Calculated properties

At the r²SCAN level, orthorhombic TiCd5 (Cmmm) shows a bulk modulus of 70 GPa.

At the HSE06 level, Ga3AlN4 (Pm) shows a computed least direct gap of 3.72 eV. In the lab, Ga3AlN4 (alloy, P63mc) shows a band gap of 3.95 eV (film, 106 nm, 300 K, spectroscopic ellipsometry).